Ag2Cr2O7 (C2/m, monoclinic), vanadium at the Cr position, 1 out of 6; RS-DDH; calculated max. energy gap near E_F: 1.197 eV; calculated electronic gap between occupied and empty levels: 0.000 eV
CaPdO3 (Cmcm), neutral O vacancy (4-fold site), 30-atom cell, from the pure elements; PBEsol; formation energy: 2.2 eV
LaVOSe2 (C2/m, monoclinic); r2SCAN; spin polarization around the Fermi energy: 90.63 %; maximum local spin moment: 1.944 Bohr magnetons
L12 VNi3; PBEsol; volume: 11 Å3/atom [experimental value: VNi3 (I4/mmm): volume 11.31 Å³/atom (diffraction)]
AuAgIn (I4mm), (110) surface, 15.2 Å film; optB86b-vdW (remark: doubtful: it includes the strain energy of another functional's geometry); surface energy σ: 0.7 J m-2
SrRuAgP (P4/nmm, tetragonal), (100) slab, 4.0 Å thick layer; MACE-MPA-0 (machine-learned potential); surface energy σ: 0.9 J m-2
TiMo3Te8 (Pmm2, orthorhombic), neutral Te vacancy defect (site 2 of 4), 24-atom supercell; HSE06; DOS within ~0.4 eV of E_F: 0.303 states/eV per atom
V4AuAsN2 (P-6m2, hexagonal); WC (remark: doubtful: it includes the strain energy of another functional's geometry); formation energy: -0.9 eV atom⁻¹
HfZrW2C4 (C2/m, monoclinic), neutral Zr antisite on the W site, 32-atom supercell; r2SCAN; DOS within ~0.4 eV of E_F: 0.283 states/eV per atom
CsAuH3 (I4/mmm), (100) surface, 9.3 Å film; HSEsol; calculated energy band gap: 4.0 eV
Ba2SrCaSeS3 (Pm, monoclinic); r2SCAN (remark: doubtful); electron effective mass: 0.44 m0
V6Al2C (Immm, orthorhombic), neutral vanadium vacancy defect (14-fold site), 36-atom supercell; SG4; DOS within ~0.4 eV of E_F: 0.833 states/eV per atom
CaMgAuAl (C2/m, monoclinic), (001) slab, 15.1 Å thick layer; r2SCAN; DOS within ~0.2 eV of E_F: 0.439 states/eV per atom
SrGa6 (P4/nbm, tetragonal), (101) slab, 11.9 Å thick layer; SevenNet-l3i5 (machine-learned potential) (remark: doubtful: the cells may differ in a second way, such as a distortion that only some of them made, so their differences needn't come from the stated change); surface energy σ: 0.4 J m-2
PdAu8 (I4/mmm, tetragonal), (110) slab, 6.1 Å thick layer; PBEsol (remark: doubtful); DOS within ~0.2 eV of E_F: 0.340 states/eV per atom
ZrAuIn (P63/mmc, hexagonal), neutral In vacancy defect, supercell size: 36 atoms, reference: pure elements; r2SCAN; formation energy: 0.9 eV